Calculated properties

ordered MoSSe$_{0.25}$Te$_{0.75}$ (Pm) by PBE → theoretical energy gap 0.76 eV
Ge3Si3N8 (C2), +2.4% biaxial strain in the (010) plane by PBE → cell volume per atom 10.9 Å3/atom
ordered W$_{0.5}$Mo$_{0.5}$Se$_{2}$ (P$\bar{3}$m1) by PBE → theoretical energy gap 0.75 eV [measured: W0.5Mo0.5Se2 (monolayer, P63/mmc): optical gap 1.57 eV (monolayer, 300 K, photoluminescence)]
tetragonal bismuth oxychloride by r2SCAN+D3(BJ) → theoretical direct gap E$_{g}$,dir 3.425 eV [measured: smallest direct gap 3.5 eV (298 K, optical absorption)]
h-boron nitride (P6$_{3}$/mmc), -3% uniaxial strain along [11-20], other dimensions held by rev-vdW-DF2 (remark: doubtful) → hole conductivity effective mass (directional harmonic mean) 0.935 m₀
ordered Zr$_{0.4}$Ti$_{0.6}$N (R$\bar{3}$m), +1.5% shear strain between [0001] and [1-100] by LDA → mean nearest-neighbour (NN) spacing 2.124 Å, shortest Ti–neighbor distance in the first coordination shell 2.102 Å, longest Ti bond length in the first coordination shell 2.128 Å
Li2SeO4 (Cmcm) by PBEsol → conduction-band effective mass 0.72 m₀
ordered Al$_{0.625}$Ga$_{0.375}$ (C2/m) by PBE (remark: doubtful) → density of states at the Fermi level 0.413 states/eV per atom